Simulation summary

Formula, Space group, Functional, Mean atomic volume [Å³/atom], measured
cesium hexachlorotungstate(IV), "I4/mmm, No. 139", r2SCAN+rVV10, 29.3, "Cs2WCl6 (Fm-3m): volume = 29.87 Å³/atom (293 K, diffraction)"